Simulation summary

r²SCAN+SOC run on NbW₆Mo (space group Cmmm), Hf_Nb, substituted fraction x = 1/4 finished: DOS near EF (about ±0.4 eV) = 0.378 states/eV per atom
EAM (force field) run on FePd2Ni5 (space group I4/mmm) finished: average volume per atom = 12.1 Å³/atom
r2SCAN run on CoPt₆Ni₅ (space group Cmmm) (remark: without LO-TO splitting) finished: highest phonon wavenumber at q = 0 (without LO–TO splitting) = 249 1/cm
r²SCAN+D3(BJ) run on As₃Se₂SCl₃ (space group R3) finished: average volume per atom = 23.4 Å³/atom
PBEsol run on NaTePO₅ (space group P1̄) finished: calculated bandgap = 3.69 eV; vs expt.: band gap = 3.83 eV (powder, 298 K, UV-vis-NIR diffuse reflectance)
BLYP run on IrAl₅ (space group I4/mcm) finished: DOS near EF (about ±0.4 eV) = 0.315 states/eV per atom
PET-OMat-S (machine-learned potential) run on CsKAgSb (space group Ama2) finished: average volume per atom = 40.1 Å³/atom
MACE-MPA-0 (machine-learned potential) run on HfZr₂TiN₄ (space group P6̄m2) finished: average volume per atom = 11.4 Å³/atom
PET-MAD-S 1.6+D3(BJ) (machine-learned potential) run on Pt5S4Se6 (space group P-3m1), neutral S vacancy (site 2 of 2), 45-atom cell, from the pure elements finished: ΔEf = 2.33 eV
PET-OMAD-S (machine-learned potential) run on Nb₆WZn (space group I4/mmm), Ga_Zn, substituted fraction x = 1/4 finished: substitution energy E_sub = -0.59 eV
HISS run on Ag₄Sn₂Se₅(101̄1) slab (space group R3̄m), 7.2 Å thick film (remark: doubtful: it includes the strain energy of another functional's geometry) finished: surface formation energy = 0.12 J/m^2
PBEsol run on PdCu4In (space group F-43m), Ga substituting for In, 1 in 4 finished: substitution energy E_sub = 0.31 eV
LDA run on RhPt₂Ga₂(112̄0) slab (space group P3̄m1), 8.2 Å thick film (remark: doubtful: it includes the strain energy of another functional's geometry) finished: surface formation energy = 1.85 J/m^2
PBEsol run on Sr₃Al₂SnGe (space group Imm2) (remark: without LO-TO splitting) finished: highest phonon wavenumber at q = 0 (without LO–TO splitting) = 388 1/cm
r2SCAN run on In₃AsS₂(100) slab (space group Immm), 7.9 Å thick film finished: surface formation energy = 0.40 J/m^2
PBEsol run on Ca5InGa2 (space group I4/mcm) finished: heat of formation = -0.42 eV atom⁻¹
rVV10 run on GeSbTe₃ (space group P2₁/m) finished: heat of formation = -0.07 eV atom⁻¹
r2SCAN run on Hf₄C₃Ge (space group P6₃/mmc), neutral V_Hf (6-fold site), cell size N_atoms = 48 finished: DOS near EF (about ±0.4 eV) = 0.194 states/eV per atom
r²SCAN+SOC run on MgHfZn₂(110) slab (space group Fm3̄m), 6.9 Å thick film finished: DOS near EF (about ±0.2 eV) = 0.496 states/eV per atom
LDA run on TiMnIrZn(110) slab (space group F4̄3m), 6.3 Å thick film (remark: doubtful: it includes the strain energy of another functional's geometry) finished: surface formation energy = 2.27 J/m^2
HSE06 run on WRh₃ (space group P6₃/mmc), Ti_W, substituted fraction x = 1/6 finished: DOS near EF (about ±0.4 eV) = 0.508 states/eV per atom
r2SCAN run on Y6Ru8BiSb (space group P2/m) finished: mean separation ⟨d⟩ between antimony and its 8 closest neighbors = 2.843 Å, mean separation ⟨d⟩ between bismuth and its 8 closest neighbors = 2.896 Å
PBEsol run on IrPdGe₂ (space group Pmn2₁) finished: DOS near EF (about ±0.4 eV) = 0.236 states/eV per atom, modulus of rigidity (Hill average) = 78.86 GPa, E_Hill = 205.8 GPa, Hill-averaged Poisson ratio = 0.305, aggregate compressional wave velocity VP = 4.866 km s⁻¹, vt (polycrystal) = 2.579 km s⁻¹
r2SCAN run on CuAl5 (space group P-3m1), Pb substituting for Al (site 3 of 3), 1 in 20 finished: substitution energy E_sub = 1.91 eV
r2SCAN run on Ge₅Si (space group P2₁) finished: heat of formation = 0.20 eV atom⁻¹
PBEsol run on Ti₂Ta₂Zn(100) slab (space group Fmmm), 6.9 Å thick film finished: work function Φ = 3.94 eV
r2SCAN run on Ru₂P₃N (space group Pm) finished: heat of formation = -0.33 eV atom⁻¹
r²SCAN+SOC run on D022 TaPd₃, As_Ta, substituted fraction x = 1/9 finished: DOS near EF (about ±0.4 eV) = 0.384 states/eV per atom
PBEsol run on Sr₂N₂I (space group C2/c), P_N, substituted fraction x = 1/12 finished: DOS near EF (about ±0.4 eV) = 0.396 states/eV per atom
OFR2 run on GeSi₄ (space group I4₁/a), P_Ge, substituted fraction x = 1/8 (remark: doubtful: it includes the strain energy of another functional's geometry) finished: substitution energy E_sub = 0.37 eV
HISS run on Pt6Cu8SnPb (space group P-1) finished: calculated bandgap = 0.00 eV
HSE06 run on Ti₃RhPt₂, (110)-oriented slab, ~8 Å thick ({110} of the parent tetragonal lattice), outermost Pt replaced by Pd (remark: doubtful) finished: work function Φ = 4.04 eV